First-principles data

At the LDA level, a two-dimensional crystal of Sn<sub>2</sub>SeTe (on the lattice of Ge2SeTe) (remark: doubtful: the cells may differ in a second way, such as a distortion that only some of them made, so their differences needn't come from the stated change) shows a WF of 3.86 eV. As measured, InF3 (R-3c) has a volume of 15.19 Å³/atom (diffraction). At the r²SCAN level, InF3 (R-3c) shows a mean atomic volume of 14.6 Å3/atom.